MgCuAs (#186)
functional: r²SCAN
net magnetization: 0.00 μB/atom

lead niobate (PbNb2O6) (#162)
functional: HSE06
formation energy per atom: -2.43 eV atom⁻¹

KNaPdTe2 (#36)
functional: r²SCAN, of the electrons alone, at long wavelengths
refractive index: 2.763

Li2SnO2 (#11)
functional: r²SCAN+rVV10
frequency of the softest optical mode at the Brillouin-zone center: 69 cm⁻¹
highest zone-centre vibrational frequency including the LO shift: 799 cm⁻¹

ScAuGe (P63mc), wavelength: 633, thickness: 10
functional: GGA-PBEsol
CIELAB b*: 0.00
metric chroma (C*): 2
flat-surface absorptance averaged over the solar spectrum: 47 %
daylight transmittance at a film thickness of 10 nm: 15 %
width of the hyperbolic energy window: 0.00 eV
polarization-dependent reflectance difference (633 nm): 11 points

Pd3Po2 (#155)
functional: r²SCAN
flat-surface absorptance averaged over the solar spectrum: 40 %
−Re(ε)/Im(ε) at a wavelength of 633 nm: 0.40
spectral reflectance at 633 nm: 62 %
daylight transmittance at a film thickness of 10 nm: 32 %

alpha-dilithium oxide
functional: GGA-PBEsol
static εr: 7.4
experiment: static permittivity 6 (at 7-15 GHz, before irradiation, microwave cavity perturbation)

Ga3SbSe2Br2 (#44)
functional: a calculation of effective masses (r²SCAN on HSE06's structure, without spin-orbit coupling)
average effective mass of holes: 0.32 m₀
m*_DOS,e: 0.55 m₀
effective electron mass mn* in the direction of lowest mass: 0.18 m₀
heaviest principal electron mass: 2.00 m₀
splitting between the lowest and next conduction bands at the conduction band minimum: 0.94 eV
density of states effective mass of holes mdh: 1.19 m₀

KV3O6(SeO3)(TeO3) (#173)
functional: r²SCAN
net magnetization: 0.00 μB/atom

Zr2Os (I4/mcm)
functional: anisotropic Eliashberg theory in PBEsol
superconducting transition temperature from anisotropic Eliashberg theory: 1.4 K

SrAu2 (#191)
functional: r²SCAN+rVV10
net magnetization: 0.00 μB/atom

RbLiCdO2 (C2/m)
functional: r²SCAN
m*_DOS,e: 0.38 m₀
effective electron mass mn* in the direction of lowest mass: 0.32 m₀
heaviest principal electron mass: 0.52 m₀
splitting between the lowest and next conduction bands at the conduction band minimum: 2.20 eV
density of states effective mass of holes mdh: 3.51 m₀
effective hole mass mh* along the direction of smallest mass: 1.11 m₀

ZnSiP2S8 (P-42m)
functional: optB86b-vdW
ρ: 2.28 g cm⁻³
energy above the convex hull of competing phases: 54 meV/atom

SrGa6 (P4/mmm)
functional: r²SCAN
cell volume per atom: 20.9 Å³/atom

TiGaAl (I41/amd)
functional: r²SCAN
volume-normalized absorption cross-section of a small spherical particle in water, averaged over λ = 700–1350 nm: 4.8 μm² per μm³
volume-normalized absorption cross-section of a small spherical particle in water, averaged over λ = 400–700 nm: 13.3 μm² per μm³

CaRhGeH (P4/nmm)
functional: phonons alone in r²SCAN, at 300 K
electron λ_mfp (300 K, r2SCAN): 13.6 nm

Ba2CdWO6 (#87)
functional: HSE06
calculated Eg^dir: 4.84 eV
ρ: 7.61 g cm⁻³
energy above the convex hull of competing phases: -29 meV/atom

ThAgAsO (#129)
functional: r²SCAN
formation energy per atom: -2.05 eV atom⁻¹

Na2SrO2 (#164)
functional: the Bethe-Salpeter equation (on r²SCAN's bands)
BSE binding energy of the lowest singlet exciton: 0.556 eV
splitting between the lowest singlet and the lowest bright exciton: 0.000 meV
total oscillator strength f_tot of the first bright exciton: 2.74 per nm³
oscillator strength of the first bright exciton along its strongest polarization direction: 4.1 per nm³

alpha-YSF (P4/nmm)
functional: HSE06
calculated Eg: 2.26 eV

CuAlSbI (R3m)
functional: HSE06
calculated Eg: 2.13 eV

RbMgBO3 (#198)
functional: r²SCAN+rVV10
cell volume per atom: 13.7 Å³/atom

La4Sn3Sb8 (Amm2)
functional: r²SCAN+rVV10
net magnetization: 0.00 μB/atom

SrSnP (#129)
functional: r²SCAN+rVV10, from the optical spectrum
ωp,intra: 4.15 eV

CuScS2 (#156)
functional: r²SCAN+rVV10
calculated Eg^dir: 1.74 eV
experiment: smallest direct gap 2.3 eV (optical absorption)

Sb2AsF9 (#40)
functional: r²SCAN, an upper bound
stabilisation energy of the polar phase relative to the non-polar reference: 63.9 meV/atom
polarisation reversal barrier: 63.9 meV/atom

Th3Ni3Sb4 (I-43d)
functional: r²SCAN
cell volume per atom: 22.2 Å³/atom

Zn7Ga2H2Te9 (#38)
functional: r²SCAN
ρ: 5.22 g cm⁻³
energy above the convex hull of competing phases: 37 meV/atom
crystal binding energy relative to isolated atoms: 2.50 eV atom⁻¹

CuFeS2 (I-42d)
functional: HSE06
cell volume per atom: 18.6 Å³/atom
experiment: volume 18.22 Å³/atom (diffraction)

YPdIn2 (#63)
functional: r²SCAN
minimum plasma frequency over all directions: 2.89 eV
largest plasma energy ħω_p along any direction: 4.33 eV
√⟨v_F²⟩: 5.41 10⁵ m/s
product of bulk resistivity and electron mean free path: 21.1 10⁻¹⁶ Ω m²
ρ × λ (best axis): 15.4 10⁻¹⁶ Ω m²
worst-axis ρλ product: 31.3 10⁻¹⁶ Ω m²

BaMg3Hg2 (#191)
functional: r²SCAN
ρph(300 K) along the best-conducting direction (r2SCAN): 15.98 uOhm cm
resistivity ratio of the least conductive to the most conductive direction at the r2SCAN level: 1.81
r2SCAN electron-phonon resistivity at 77 K in the Ziman approximation: 4.51 uOhm cm
temperature coefficient of the phonon-limited resistivity at room temperature in r2SCAN: 0.349 % per K
τ_Drude (300 K, r2SCAN): 8.5 fs
r2SCAN plasma frequency: 5.02 eV

Lu3InO6 (#148)
functional: r²SCAN
formation energy per atom: -3.34 eV atom⁻¹